With PBEsol, we obtain for an aluminum substitutional on silicon (7-fold site) in TiNiSi4 (space group R-3m) (1 in every 16 substituted) a density of states within about 0.4 eV of the Fermi energy of 0.313 states/eV per atom. Calculations on Ge4TeSe3 (space group R3m) with SCAN (remark: doubtful: it includes the strain energy of another functional's geometry) yield an enthalpy of mixing ΔH_mix from the R3m end members GeTe and GeSe of 15.22 meV/atom. With PET-MAD-S 1.6 (machine-learned potential), we obtain for BaCu2PAs (space group I4mm) (remark: without LO-TO splitting) a maximum zone-center phonon frequency (no LO-TO splitting) of 272 cm⁻¹. Calculations on a boron substitutional on carbon (site 2 of 2) in Si2CGe (space group P3m1) (12.5% B-doped) with r²SCAN (remark: doubtful) yield a density of states within about 0.4 eV of the Fermi energy of 0.086 states/eV per atom. Calculations on InSe (space group Pnnm) with PW91 (remark: doubtful: it includes the strain energy of another functional's geometry) yield a ΔE_f of -0.49 eV per atom. When InSe (rhombohedral, R3m) is measured, the formation enthalpy is -118 kJ/mol (298 K). With optB88-vdW, we obtain for the (001) surface of η-AuSn4 (space group Ccce) (13.0 Å film) a surface formation energy of 0.51 J m⁻². With PBE, we obtain for TaNbC2 (space group P-6m2) a ΔE_f of -0.49 eV per atom. Calculations on SnGeC2 (space group Cm) with PBEsol yield an ε_∞ (isotropic average) of 8.854 and a n_avg (long-wavelength limit, mean over directions) of 2.976. Calculations on cubic CaTiO3 with rigid-ion Morse (force field) yield a V/N of 11.4 Å³/atom. Measurements on CaTiO3 (Pnma) find a volume of 11.17 Å³/atom (diffraction). Calculations on Cr3Si-type Nb3Si with PET-OMat-S (machine-learned potential) yield a bulk modulus K of 173 GPa. Calculations on the (010) surface of SiGe (space group C2/c) (11.8 Å film, hydrogen-capped) with r²SCAN yield a VBM depth below vacuum of 4.62 eV. Calculations on the (100) face of ferroelectric orthorhombic ZrO2 (slab thickness = 7.8 Å) with r²SCAN yield an EA of 3.58 eV. Measurements on ZrO2 (phase not stated) find an electron affinity of 2.5 eV. Calculations on the (010) face of GeSnO4 (space group Cmmm) (slab thickness = 13.1 Å) with PBE (remark: doubtful: it includes the strain energy of another functional's geometry) yield a surface formation energy of 0.93 J m⁻². With PET-MAD-S 1.6 (machine-learned potential), we obtain for AlGa5NP2As3 (space group Cm) a longitudinal acoustic velocity (polycrystalline average) of 5.568 km s⁻¹, a shear sound speed (polycrystalline) of 3.241 km s⁻¹ and an elastic Debye temperature θ_D of 397.1 K. Calculations on the (100) surface of Cd2ZnS3 (space group C2) (12.0 Å film) with r²SCAN yield an EA of 4.14 eV. With HSE06@PBE, we obtain for the (100) surface of In3P2As (space group I-4m2) (4.2 Å film) an EA of 3.27 eV. Calculations on a sheet of Sb4Se3Te3 (space group P2/m) (1 layer) with rev-vdW-DF2 yield an EA of 4.95 eV. With PBEsol, we obtain for the (001) face of B20 RhGe (space group P213) (slab thickness = 7.3 Å) a surface formation energy of 1.34 J m⁻². With LDA, we obtain for Zr3C2N (space group P6322) a density of states within about 0.4 eV of the Fermi energy of 0.311 states/eV per atom. Calculations on the (11-20) surface of KBiS2 (space group R-3m) (10.4 Å film) with PBEsol+D3(BJ) yield a VBM depth below vacuum of 4.35 eV. With PBE, we obtain for AlB3As4 (space group P-43m) a birefringence (n_e − n_o) of 0.000. With WC, we obtain for a neutral zirconium antisite on the molybdenum site in ZrMoN2 (space group P-6m2) (36-atom simulation cell, with respect to the elemental phases) (remark: doubtful: it includes the strain energy of another functional's geometry) an E_f of -2.70 eV. Calculations on Mg3PbO4 (space group I4mm) with SevenNet-l3i5+D3(BJ) (machine-learned potential) yield a ΔE_f of -1.96 eV per atom. With PBEsol, we obtain for the (110) face of fluorite-type CoSi2 (space group Fm-3m) (slab thickness = 11.3 Å) a work function of 4.95 eV. In the lab, CoSi2 (Fm-3m) shows a work function of 4.4 eV. With WC, we obtain for the (110) surface of rock-salt CrN (space group Fm-3m) (4.3 Å film) (remark: not the ground state) a work function of 4.54 eV. With MACE-MPA-0 (machine-learned potential), we obtain for BaAg2HfO4 (space group C2/m) a Hill-averaged shear modulus G_H of 27.07 GPa and a Young's modulus E in the Hill approximation of 73.17 GPa. With PBE, we obtain for Hf2NbZr2N5 (space group C2/m) a ΔE_f of -1.63 eV per atom. Calculations on TaSn2Se6 (space group P-3m1) with rev-vdW-DF2 yield a density of states within about 0.4 eV of the Fermi energy of 0.256 states/eV per atom. With PBEsol, we obtain for a neutral Mg vacancy (site 2 of 4) in Mg4SnGeSi2N8 (space group P1) (32-atom cell, from the pure elements) an E_f of 6.72 eV. Calculations on HfTiSi4 (space group Amm2) with RPBE (remark: doubtful: it includes the strain energy of another functional's geometry) yield a ΔE_f of -0.51 eV per atom. Calculations on an arsenic substitutional on selenium in FeSe (space group P63/mmc) (25% As-doped) with PBEsol yield a density of states within about 0.4 eV of the Fermi energy of 1.034 states/eV per atom and a spin polarisation near the Fermi level of -27.42 %. Calculations on WSBr (space group F-43m) with PET-OMat-S (machine-learned potential) yield a lowest optical phonon frequency at Γ (imaginary shown as negative) of 90.51 cm⁻¹.